According to PBE, a neutral O-site vacancy (site 2 of 4) in orthorhombic ordered Hf0.5Zr0.5O2 in #59 (cell size N_atoms = 48) has a theoretical largest energy gap near the Fermi level of 2.782 eV and a theoretical energy of the lowest unoccupied state relative to the highest occupied state of 1.193 eV. At the MACE-MPA-0+D3(BJ) (machine-learned potential) level, triclinic SnGe2S2O4 in #1 shows a V/N of 18 A^3/atom. According to HSE06@PBE, the (010) surface of HfSiO4 in Cmmm (9.8 Å film) has a theoretical minimum direct energy gap of 3.090 eV. According to PET-OMat-S (machine-learned potential), N replacing C in rhombohedral TiMoC2 in #166 (1-in-14 replacement) has a substitution energy E_sub of -1.2 eV. According to PBEsol, a neutral O-site vacancy (next to 2 Ga, 1 In and 1 Mg) in rhombohedral ordered MgIn0.5Ga1.5O4 in #166 (cell size N_atoms = 28) has an average outward displacement of the defect's nearest neighbors of -0.035 Å and a maximum displacement of a host atom from its unrelaxed position of 0.386 Å. According to PBEsol, the (110) surface of W in Im-3m (8.9 Å film) has a theoretical E_gap of 0.0 eV. Experiment gives bulk W (Im-3m) a band gap of 0 eV (a metal, no gap). At the r2SCAN level, orthorhombic VWN2(100) in #44 (9.8 Å thin film) shows a mean nearest-neighbour (NN) spacing of 2.060 Å, a z_max − z_min of the slab's atomic positions of 8.236 Å and a minimum nearest-neighbour distance of 1.966 Å. According to r2SCAN+SOC, the (11-20) surface of InGaAsSb in R3m (8.5 Å film) (remark: doubtful: it includes the strain energy of another functional's geometry) has a surface energy of 0.3 J/m2. At the LDA level, tetragonal thorium oxyselenide in #129 shows a theoretical E_gap of 0.7 eV. Experiment gives ThOSe (P4/nmm) a band gap of 1.65 eV (single crystal, single-crystal optical absorption). According to PBEsol, alpha-lithium nitride(10-10) (18.8 Å thin film) (remark: doubtful: the cell may not be fully relaxed) has a z_max − z_min of the slab's atomic positions of 17.78 Å. According to PBEsol, a neutral Si-site vacancy in sinoite (disilicon dinitride oxide) (vs. pure elements, 30 atoms/cell) has a formation energy of 13.2 eV. At the AM05 level, the (110) surface of L10 FeNi in P4/mmm (7.0 Å film) shows a DOS within ~0.2 eV of E_F of 1.085 states/eV per atom, a degree of spin polarisation around E_F of -62.67 % and a largest atomic spin magnetic moment of 2.923 μB. At the PBE level, Ga replacing Sn (4-fold site) in cubic Sn5C3 in #215 (1-in-20 replacement) shows a lattice parameter a of 5.483 Å, a mean dopant–neighbour distance over the 4 closest atoms of 2.498 Å and a relative change in mean atomic volume of -1.533 %. According to PBEsol, the (001) surface of Ru2Al3 in I4/mmm (14.4 Å film) (remark: doubtful: it includes the strain energy of another functional's geometry) has a surface energy of 1.5 J/m2. According to WC, B2 rhodium aluminide(110) (12.7 Å thin film) has a DOS within ~0.2 eV of E_F of 0.329 states/eV per atom. At the PBEsol level, a neutral Ge vacancy (5-fold site) in LaTiGe2 in Cmcm (32-atom cell) shows an average outward displacement of the defect's nearest neighbors of -0.095 Å and a maximum displacement of a host atom from its unrelaxed position of 0.226 Å. According to r2SCAN+D3(BJ), Te replacing Br (site 2 of 4) in monoclinic ordered Hf0.5Zr0.5Br4 in #3 (1-in-32 replacement) has a theoretical largest energy gap near the Fermi level of 1.117 eV and a theoretical energy of the lowest unoccupied state relative to the highest occupied state of 0.701 eV. According to r2SCAN, a 2D sheet of tetragonal SnPbO2 in #129 (4 layers thick) has a VBM depth below vacuum of 4.9 eV. According to LDA, a neutral In-site vacancy (site 1 of 2) in trigonal In2GaP3 in #156 (vs. pure elements, 24 atoms/cell) (remark: doubtful: it includes the strain energy of another functional's geometry) has a formation energy of 4.0 eV. At the LDA level, a 2D sheet of monoclinic ordered Hf0.5Ti0.5SSe in #6 (thickness 1 layer) (remark: doubtful) shows a workfunction of 5.6 eV. At the PBE level, monoclinic Ge2BiSbTe5(010) in #8 (12.3 Å thin film) shows an EA of 4.0 eV. At the Stillinger-Weber (force field) level, monoclinic Zn6SeSTe4 in #5 shows a V/N of 26 A^3/atom. At the PBE level, monoclinic CoCu2(100) in #12 (6.1 Å thin film) shows a total magnetic moment per atom of 0.5 μB/atom. At the PBE level, rhombohedral silver chromium disulfide(11-20) in #160 (5.3 Å thin film) shows a workfunction of 5.1 eV.